DFT results

rhombohedral Cu2ZrWO6 (R-3) | PET-MAD-S 1.6 (machine-learned potential) | volume: 11 Å³ per atom
MnPdNiGe (F-43m) | PBE | volume: 14 Å³ per atom
MnTe (R-3m) | BLYP | volume: 26 Å³ per atom; vs experiment: MnTe (P63/mmc): volume = 26.62 Å³/atom (diffraction)
wurtzite InN (P63mc) | r2SCAN+D3(BJ) | volume: 15 Å³ per atom; vs experiment: volume = 15.39 Å³/atom (diffraction)
orthorhombic Nb2O5 (Pmmn) | LDA | volume: 14 Å³ per atom; vs experiment: Nb2O5 (C2/c): volume = 11.91 Å³/atom (diffraction)
AlB7N8 (Cm) | PET-OMAD-S+D3(BJ) (machine-learned potential) | volume: 10 Å³ per atom
AlBP2 (C2/m) | rVV10 | volume: 16 Å³ per atom
Cs4BaBr6 (R-3c), +2.4% uniaxial strain along [11-20] | PET-MAD-S 1.6 (machine-learned potential) | volume: 46 Å³ per atom
B2 TaMo | PET-OMat-S (machine-learned potential) | volume: 17 Å³ per atom
L12 Au3Ag | r2SCAN | volume: 18 Å³ per atom
hexagonal LiAlPCl (P6_3mc) | PBEsol | volume: 22 Å³ per atom
tetragonal ordered HfSn0.5Si0.5O4 (I-4m2), (001) biaxial strain, ε = +1.5% | LDA | volume: 12 Å³ per atom
orthorhombic ZnGeN2 (Pna2_1), (001) biaxial strain, ε = +3% | PBE+D3+U | volume: 12 Å³ per atom; vs experiment: unstrained ZnGeN2 (Pna21): volume = 11.40 Å³/atom (diffraction)
TiAl2 (I41/amd), at 4 GPa | PBE | volume: 15 Å³ per atom; vs experiment: TiAl2 (Cmmm) at ambient pressure: volume = 16.09 Å³/atom (diffraction)
rhombohedral GaBP2 (R3m) | PET-OMat-S (machine-learned potential) | volume: 16 Å³ per atom
monoclinic ordered AlAs0.5P0.5 (P2_1/m) | PET-MAD-S 1.6 (machine-learned potential) | volume: 22 Å³ per atom
rock-salt ZnO (Fm-3m) | LDA | volume: 9 Å³ per atom; vs experiment: ZnO (P63mc): volume = 11.90 Å³/atom (293 K, diffraction)
orthorhombic ScGaAlN3 (Imm2), (001) biaxial strain, ε = -1% | PBE | volume: 10 Å³ per atom
high quartz (SiO2), (10-10) biaxial strain, ε = +0.8% | Tersoff (force field) | volume: 14 Å³ per atom; vs experiment: unstrained SiO2 (P6222): volume = 13.23 Å³/atom (diffraction)
TiNbGe2Si2 (C2) | PBEsol | volume: 15 Å³ per atom
m-ZrO2, (001) biaxial strain, ε = +1.5% | MACE-MPA-0 (machine-learned potential) | volume: 13 Å³ per atom; vs experiment: unstrained ZrO2 (P21/c): volume = 11.88 Å³/atom (diffraction)
Y3Sc3AlN7 (R3m) | PET-OMat-S (machine-learned potential) | volume: 12 Å³ per atom
orthorhombic Hf2TiVN4 (Cmmm) | SCAN (remark: doubtful) | volume: 11 Å³ per atom
La3TiAl2O9 (P4/mmm) | MACE-MPA-0 (machine-learned potential) | volume: 12 Å³ per atom